First-principles data

Compound, Symmetry, System, Theory, Remark, Result, lab value
Sn3TiS8, R-3m, +1% equibiaxial strain in (11-20), PBEsol0, -, calculated energy gap 2.02 eV, -
NiCo4RhIr2, P4/mmm, -, HSE06, doubtful: it includes the strain energy of another functional's geometry, ΔEf -0.01 eV atom⁻¹, -
Zr2IrCo, P4/mmm, -, PBEsol, -, ΔEf -0.56 eV atom⁻¹, -
ScLu3Ge4, Cm, +1% equibiaxial strain in (010), r2SCAN, -, d_max from Ge to its first coordination shell 3.181 Å; strain along the (010) plane normal -0.560 %, -
Ge3Te4, R-3m, at 3 GPa, rev-vdW-DF2, -, cell volume per atom 25.9 Å³/atom, -
LuCd2SbO6, C2/m, -, AM05, doubtful, hole conductivity effective mass (directional harmonic mean) 2.419 m_e, -
Fe2Nb2Sc2SiGe3, Cm, -1.5% equibiaxial strain in (100), HSE06, -, mean density of states in a window of roughly ±0.2 eV centred on EF 0.454 states/eV per atom; energy relative to the unstrained structure 6.597 meV per atom; mean in-plane stress (negative in compression) -4.552 GPa, -
LiZn2GaS4, I-42m, "-2.4% biaxial strain in the (100) plane, other dimensions held", r2SCAN, -, calculated energy gap 3.33 eV, -
Ba2N6IBr, Pm, -, PBEsol, -, electron effective mass 0.91 m_e, -
LaCuOS, P4/nmm, -, PBEsol, without LO-TO splitting, highest-frequency Γ mode without LO–TO splitting 464 1/cm, -
MgCd5S5Se, P3m1, -, HSE06, doubtful: it includes the strain energy of another functional's geometry, ΔEf -0.87 eV atom⁻¹, -
AlCoRuV, P4mm, -, AM05, doubtful: it includes the strain energy of another functional's geometry, ΔEf -0.45 eV atom⁻¹, -
Mg3BN3 (magnesium boron nitride), P4/mmm, "under biaxial strain of +2% in the (001) plane, other dimensions fixed", TASK, -, strong-absorption edge at α = 10 × 10⁴ cm⁻¹ 4.559 eV; reflectance at 589 nm 11.63 %; refractive index at a wavelength of 589 nm 2.034; 589 nm extinction coefficient 0.044; refractive index at a wavelength of 193 nm 2.238; 193 nm extinction coefficient 0.428, -
Pt2MoSe5Te, Cm, -, rev-vdW-DF2, -, cell volume per atom 22.9 Å³/atom, -
AgPd5, C2/m, -2% equibiaxial strain in (001), HISS, -, mean density of states in a window of roughly ±0.2 eV centred on EF 0.930 states/eV per atom, -
P, R-3m, +2.4% uniaxial strain along [0001], HSE06+D3, -, cell volume per atom 29.1 Å³/atom, "unstrained P (Cmce): volume 19.03 Å³/atom (293 K, diffraction)"
C3H12AlN, R3m, "+3.6% biaxial strain in the (11-20) plane, other dimensions held", HSE06+D3, -, electron effective mass 1.63 m_e, -
Sn6BiAs, R3m, -, PBEsol, -, ΔEf 0.00 eV atom⁻¹, -
HfCrNaO4, Pmc21, -, PBE+U, -, cell volume per atom 11.6 Å³/atom, -
Zr4Se5S3, Pm, -, r2SCAN+D3(BJ), -, theoretical density 4.755 g/cm³; mean nearest-neighbor separation 2.609 Å; a 6.480 Å; b 3.745 Å; lattice parameter c 12.49 Å; β (conventional cell) 99.50 °, -
CdHgMgSe3, P3m1, with the lattice vectors of MgHgCdS3, PBE0@PBE, -, calculated Eg (direct) 2.055 eV, -
CrZrSi4C6, Pmm2, -2% [001] uniaxial strain, r2SCAN, -, d_max from Cr to its first coordination shell 1.959 Å; mean lateral strain ε_lat 0.636 %, -
Fe3MnSi4, R3, +1.6% equibiaxial strain in (0001), r2SCAN, -, net spin moment 0.65 μB per atom, -
NaSnCl3 (sodium tin trichloride), Pm, -, SCAN, -, ΔEf -1.46 eV atom⁻¹, -